According to RPBE, HMo5TaTe8 (10-11) (space group P31) (slab: large) has a RPBE Ead(OH) of -0.73 eV.
In experiments on MoO5V (P4/n), the ordered moment is 0.41 μB (for V, 2 K, neutron powder diffraction). According to r2SCAN+U, MoO5V (space group C2/m) (remark: the magnetic order is undecided) has a highest magnetic moment on any atom of 0.34 μB, a saturation magnetization of 0.13 T and an E(lowest non-FM order) − E(FM) of 0.0 meV per magnetic atom.